Computed values

compound & symmetry & system & experiment & method & remark & result \\
\hline
CSi$_{3}$ & P$\bar{4}$m2, no. 115 & neutral $\mathrm{C_{i}}$ defect, 32-atom cell, Si-rich & - & PET-MAD-S 1.6 (machine-learned potential) & - & formation energy 0.92 eV \\
Ga4Te3Se & P3m1 & Br substituting for Te (site 2 of 3), 1 in 12 & - & vdW-DF-cx & - & theoretical gap between filled and empty levels 0.000 eV \\
TiSnPb$_{2}$O$_{6}$ & Pm, no. 6 & neutral $\mathrm{Sn_{Pb}}$ defect, 30-atom cell & - & DFT (LDA) & - & theoretical widest gap near the Fermi level 1.545 eV; theoretical gap between filled and empty levels 1.545 eV \\
Ge$_{3}$Sn & P$\bar{4}$m2, no. 115 & neutral $\mathrm{V_{Ge}}$ defect (next to 4 Ge), 32-atom cell, Sn-rich & - & DFT-r2SCAN & doubtful: it includes the strain energy of another functional's geometry & formation energy 3.18 eV \\
ZrHfO$_{4}$ & Pc, no. 7 & $\mathrm{La_{Zr}}$ defect, 1 in 4 & - & mBJ & - & net spin moment of the cell 1 μB; largest spin moment on one atom 0.695 μB \\
(100) AlGa$_{2}$SbAs$_{2}$ surface & Imm2, no. 44 & 8.3 Å film & - & SevenNet-0 (machine-learned potential) & - & surface energy 0.48 J/m2 \\
Al$_{2}$RhRu & P4/mmm, no. 123 & - & - & DFT-PBEsol & doubtful: the average over energy may be far from the value at the Fermi level itself, and can even change the other way & density of states within about 0.4 eV of the Fermi level 0.494 states/eV per atom \\
AlInN2 & P3m1 & C substituting for N (site 2 of 6), 1 in 24 & - & SevenNet-l3i5+D3(BJ) (machine-learned potential) & - & substitution energy 3.59 eV \\
Ir2ZnSi2 & P-3m1 & (0001) surface, 16.5 Å film & - & DFT-PBE & - & work function 5.08 eV \\
Sn$_{3}$STe$_{2}$ & P$\bar{3}$m1, no. 164 & neutral $\mathrm{Te_{S}}$ defect, 24-atom cell, from the pure elements & - & DFT-PBEsol & - & formation energy 0.53 eV \\
Ga$_{2}$AlAs$_{3}$ & Cm, no. 8 & neutral $\mathrm{V_{Ga}}$ defect, 36-atom cell & - & DFT-r2SCAN & - & net spin moment of the cell 1.074 μB; largest spin moment on one atom 0.205 μB \\
(100) NiPtGeSi surface & Pmn2$_{1}$, no. 31 & 5.3 Å film & - & DFT-PBE & - & mean distance to the nearest neighbour 2.342 Å; distance between the film's outermost nuclei 3.613 Å; shortest distance between two atoms 2.253 Å \\
NbTaY$_{2}$O$_{8}$ & P$\bar{1}$, no. 2 & - & - & DFT-PBEsol & - & density 6.184 g/cm³; mean distance to the nearest neighbour 2.007 Å; lattice constant a 4.952 Å; lattice constant b 5.762 Å; lattice constant c 5.821 Å; mean distance from Nb to its 6 nearest neighbours 1.996 Å \\
zinc-blende BP & - & - & static permittivity 11 (zincblende, 300 K) & DFT (LDA) & doubtful & static dielectric constant 9.3 \\
(100) CoCuBaAs$_{2}$ surface & I$\bar{4}$m2, no. 119 & 4.1 Å film & - & DFT-PBE & - & mean distance to the nearest neighbour 2.473 Å; distance between the film's outermost nuclei 4.062 Å; shortest distance between two atoms 2.265 Å \\
InTi$_{3}$N & Pm$\bar{3}$m, no. 221 & - & - & DFT-PBE & doubtful & density of states within about 0.4 eV of the Fermi level 1.040 states/eV per atom \\
(0001) AlVO$_{3}$ surface & R$\bar{3}$, no. 148 & 18.2 Å film & - & DFT-PBEsol & - & theoretical band gap 0.00 eV \\
(110) zinc-blende SiGe surface & - & 11.9 Å film, hydrogen-capped & - & DFT (LDA) & - & ionization potential 4.27 eV \\
RuO$_{2}$ & I4$_{1}$/amd, no. 141 & - & - & DFT-PBEsol & - & lattice constant a 3.809 Å; lattice constant c 9.792 Å \\
(11$\bar{2}$0) Al$_{2}$AsSb surface & R3m, no. 160 & 18.7 Å film & - & DFT (LDA) & - & ionization potential 5.05 eV \\
Ga$_{3}$AsSb$_{2}$ & P3m1, no. 156 & - & - & PET-OMat-S (machine-learned potential) & - & volume 27.9 Å³/atom \\
AlInP$_{2}$ & P$\bar{4}$m2, no. 115 & neutral $\mathrm{In_{Al}}$ defect, 32-atom cell & In0.5Al0.5P (zincblende random alloy, F-43m): smallest direct gap 2.6 eV (film, low-temperature optical absorption) & HSE06@PBE & - & theoretical widest gap near the Fermi level 2.263 eV; theoretical gap between filled and empty levels 2.263 eV \\
TiHfS$_{2}$Se$_{2}$ & P$\bar{3}$m1, no. 164 & $\mathrm{Nb_{Hf}}$ defect, 1 in 4 & - & PBE+D3(BJ) & doubtful & density of states within about 0.4 eV of the Fermi level 0.315 states/eV per atom \\
TiZrPb$_{2}$O$_{6}$ & Amm2, no. 38 & neutral $\mathrm{V_{O}}$ defect (next to 2 Ti), 30-atom cell & - & DFT-PBE & - & mean outward shift of the defect site's first shell of neighbours 0.164 Å; largest shift of a host atom 0.254 Å \\